## bismuth vanadium sulfide (BiVS₄) (space group No. 187), -2.4% uniaxial strain along [1-100]
DFT-LDA results
total magnetic moment per atom: 0.11 Bohr magnetons per atom

## Rh-Co compound RhCo₇ (space group No. 69)
GGA-PBEsol results
total magnetic moment per atom: 1.55 Bohr magnetons per atom

## PdNi3 (space group Cmmm), +0.5% uniaxial strain along [001]
PW91 results
total magnetic moment per atom: 0.59 Bohr magnetons per atom
measured: unstrained Ni0.75Pd0.25 (alloy, Fm-3m): saturation moment per atom 0.59 μB

## sodium titanium manganese oxide (Na₂TiMn₃O₈) (space group No. 9)
PBE+U results
total magnetic moment per atom: 0.79 Bohr magnetons per atom

## W-Al-Nb-Co compound WAl₂NbCo₈ (space group No. 156)
r²SCAN results
total magnetic moment per atom: 0.90 Bohr magnetons per atom

## Fe9PtPd2 (space group Cmmm), +5.4% shear strain between [100] and [010]
DFT-LDA results
total magnetic moment per atom: 1.89 Bohr magnetons per atom

## GdAuCu4Zn (space group Pnma)
PBE+U results
total magnetic moment per atom: 0.00 Bohr magnetons per atom

## lithium cobalt fluoride (LiCoF₄) (space group No. 14), -3% uniaxial strain along [100]
GGA-PBE results
remark: not the ground state
total magnetic moment per atom: 0.67 Bohr magnetons per atom

## Fe-Pd compound Fe₇Pd (space group No. 65), -1% uniaxial strain along [100]
GGA-PBEsol results
total magnetic moment per atom: 2.16 Bohr magnetons per atom

## cerium cobalt aluminum arsenide (Ce₂Co₂AlAs) (space group No. 99)
GGA-PBE results
total magnetic moment per atom: 0.42 Bohr magnetons per atom

## iron nickel boride (FeNiB₂) (space group No. 74)
DFT-LDA results
total magnetic moment per atom: 0.16 Bohr magnetons per atom

## potassium sodium manganese oxide (KNa₃MnO₄) (space group No. 2)
r²SCAN results
total magnetic moment per atom: 0.33 Bohr magnetons per atom

## magnesium iron aluminum arsenide (Mg₃FeAl₉As₅) (space group No. 189)
GGA-PBE results
total magnetic moment per atom: 0.00 Bohr magnetons per atom

## strontium manganite (space group No. 194), on the lattice of BaMnO3
r²SCAN results
total magnetic moment per atom: 0.60 Bohr magnetons per atom

## V-Pt compound VPt₃ (space group No. 221), -1.5% biaxial strain in the (111) plane, other dimensions held
r²SCAN results
total magnetic moment per atom: 0.34 Bohr magnetons per atom
measured: unstrained VPt3 (Pm-3m): saturation moment per atom 0.025 μB (4.2 K, high-field magnetization to 150 kOe)

## Fe-Ni compound Fe₅Ni (space group No. 187), on the lattice of Ru5Ni
GGA-PBEsol results
total magnetic moment per atom: 2.39 Bohr magnetons per atom

## Rh-Pt-Cu compound RhPtCu₂ (space group No. 123), on the lattice of RhPtAl2
GGA-PBEsol results
total magnetic moment per atom: 0.25 Bohr magnetons per atom

## Co3Pd4Sn4 (space group P3m1)
revTPSS results
total magnetic moment per atom: 0.06 Bohr magnetons per atom

## Rh-Co compound RhCo (space group No. 166), +1.6% uniaxial strain along [0001], other dimensions held
GGA-PBEsol results
total magnetic moment per atom: 1.09 Bohr magnetons per atom

## lithium iridate (space group No. 12)
AM05 results
total magnetic moment per atom: 0.17 Bohr magnetons per atom

## AsMnO₃ (space group No. 107), on the lattice of SbMnO3
rev-vdW-DF2 results
total magnetic moment per atom: 0.19 Bohr magnetons per atom

## CsCl-type CoTi
GGA-PBEsol results
total magnetic moment per atom: 0.35 Bohr magnetons per atom

## cesium copper vanadium fluoride (Cs₂CuV₃F₁₂) (space group No. 12)
r²SCAN results
total magnetic moment per atom: 0.11 Bohr magnetons per atom

## Fe7Co6Ni (space group P2/m), -1% biaxial strain in the (001) plane
GGA-PBE results
total magnetic moment per atom: 2.20 Bohr magnetons per atom

## Ni-Pt compound NiPt (space group No. 166)
GGA-PBE results
total magnetic moment per atom: 0.51 Bohr magnetons per atom
measured: Ni0.5Pt0.5 (alloy, Fm-3m): saturation moment per atom 0.22 μB (average moment per atom)

## tin vanadium germanide (SnVGe₂) (space group No. 115), on the lattice of SnSiGe2
DFT-LDA results
total magnetic moment per atom: 0.19 Bohr magnetons per atom

## Mn-Au-Zn compound Mn₃AuZn₂ (space group No. 164)
LAK results
total magnetic moment per atom: 1.95 Bohr magnetons per atom

## Ce-Zn compound CeZn₅ (space group No. 191), +2.4% biaxial strain in the (11-20) plane
GGA-PBEsol results
total magnetic moment per atom: 0.10 Bohr magnetons per atom

## lithium lead vanadium fluoride (LiPbVF₆) (space group No. 163)
PBE+U results
total magnetic moment per atom: 0.22 Bohr magnetons per atom

## L10 PdNi (space group No. 123), +3.6% shear strain between [100] and [001]
r²SCAN results
total magnetic moment per atom: 0.60 Bohr magnetons per atom

## ordered Ti₂Mg₀.₅Zn₀.₅S₄ (space group No. 216)
WC results
remark: doubtful
total magnetic moment per atom: 0.05 Bohr magnetons per atom

## magnesium cadmium copper oxide (MgCd₂CuO₄) (space group No. 156)
DFT-LDA results
total magnetic moment per atom: 0.00 Bohr magnetons per atom